| compound | space group | case | method | remark | result | lab value |
|---|---|---|---|---|---|---|
| WMoS4 | No. 187 | - | r2SCAN+rVV10 | - | V/N 18 Å^3/atom | - |
| SnGeSi | C2/m | +1% biaxial strain in the (001) plane | SevenNet-l3i5 (machine-learned potential) | - | V/N 26 Å^3/atom | - |
| PtPdGeSi | No. 11 | -1% isotropic strain within the (100) plane | DFT (PBEsol) | - | computed energy band gap 0.0 eV | - |
| Ni2SeTe | No. 115 | - | DFT (PBE) | - | near-Fermi-level density of states (DOS, window half-width ≈ 0.4 eV) 0.956 states/eV per atom | - |
| KLaTi2O6 | Amm2 | +3.38% shear strain between [100] and [001] | revTPSS | - | effective mass of electrons 0.99 m_0 | - |
| CuAu-type GaInAs2 | - | - | PET-OMat-S (machine-learned potential) | - | V/N 27 Å^3/atom | - |
| K2GeBr6 | No. 14 | - | HSE06@PBE | - | computed min. direct gap 2.007 eV | - |
| Ti2Nb2MoN5 | Cm | +3.6% biaxial strain in the (001) plane | PET-OMAD-S (machine-learned potential) | - | energy difference ΔE with respect to the unstrained lattice 32.80 meV per atom; mean in-plane normal stress in the tension-positive convention 14.04 GPa | - |
| FePtNi6 | No. 25 | - | DFT (PBE) | - | maximum first-shell bond length around platinum 2.568 angstrom | - |
| VHfSi2 | Pmmm | - | SCAN | - | near-Fermi-level density of states (DOS, window half-width ≈ 0.2 eV) 0.605 states/eV per atom; mean Fermi speed 4.616 10⁵ m/s | - |
| GeZrO3 | No. 38 | - | DFT (PBE) | - | computed energy band gap 2.5 eV | - |
| InNaO | No. 123 | - | AM05 | - | near-Fermi-level density of states (DOS, window half-width ≈ 0.2 eV) 0.211 states/eV per atom; mean Fermi speed 5.982 10⁵ m/s | - |
| Ta3PtSi4 | No. 6 | +2% isotropic strain within the (001) plane | MACE-MPA-0 (machine-learned potential) | doubtful: it relaxed to a cell whose proportions differ from the given one's by over 8% | V/N 15 Å^3/atom | - |
| WMo3S8 | No. 25 | - | GW (G0W0@PBE) | - | computed energy band gap 1.3 eV | - |
| In2GaAlAs4 | No. 6 | (001) biaxial strain, ε_∥ = +2%, ε_⊥ = 0 | DFT (PBE) | - | mean distance to the closest neighbouring atom 2.571 angstrom; d_min(Ga–first shell) 2.545 angstrom; maximum first-shell bond length around gallium 2.595 angstrom | - |
| NbRu | R-3m | - | DFT (r2SCAN) | - | near-Fermi-level density of states (DOS, window half-width ≈ 0.2 eV) 1.233 states/eV per atom; mean Fermi speed 4.207 10⁵ m/s; ΔE relative to the CsCl-type structure 257.1 meV per atom | - |
| SrHfO3 | No. 62 | - | PET-OMat-S (machine-learned potential) | - | V/N 14 Å^3/atom | - |
| Y2GeTiO6 | No. 155 | - | MACE-MPA-0+D3(BJ) (machine-learned potential) | - | lowest ω_opt(Γ) (< 0 if imaginary) -286.4 cm^-1 | - |
| Ge4SSe3 | No. 6 | - | DFT (PBE) | - | directional harmonic mean hole mass ⟨1/m_h*⟩⁻¹ 0.578 m_0 | - |
| wurtzite GaAs | P63mc | - | hybrid DFT (HSE06) | - | computed min. direct gap 0.759 eV | GaAs (zincblende, F-43m): band gap = 1.42 eV (297 K, earlier measurement quoted from literature) |
| In3AlP4 | P3m1 | - | HSEsol | - | computed min. direct gap 1.880 eV | In3AlP4 (alloy, P63mc): band gap = 2.05 eV (nanostructure, 300 K, cathodoluminescence) |
| antifluorite K2ReCl6 | - | - | DFT (r2SCAN) | not the ground state | Hill shear modulus 9.50 GPa; E_VRH 24.19 GPa; elastic stiffness constant C11 27.48 GPa; elastic stiffness constant C12 13.03 GPa; elastic stiffness constant C44 11.40 GPa; highest spin magnetic moment among all atomic sites 2.486 μB | ordered moment = 2.6 μB (for Re, 4.2 K) |
| IrNi3GeSi3 | No. 6 | +0.75% isotropic strain within the (001) plane | DFT (PBEsol) | - | V/N 13 Å^3/atom | - |
| ZrTiN2 | No. 123 | - | DFT (PBE) | - | near-Fermi-level density of states (DOS, window half-width ≈ 0.2 eV) 0.421 states/eV per atom; mean Fermi speed 7.263 10⁵ m/s | - |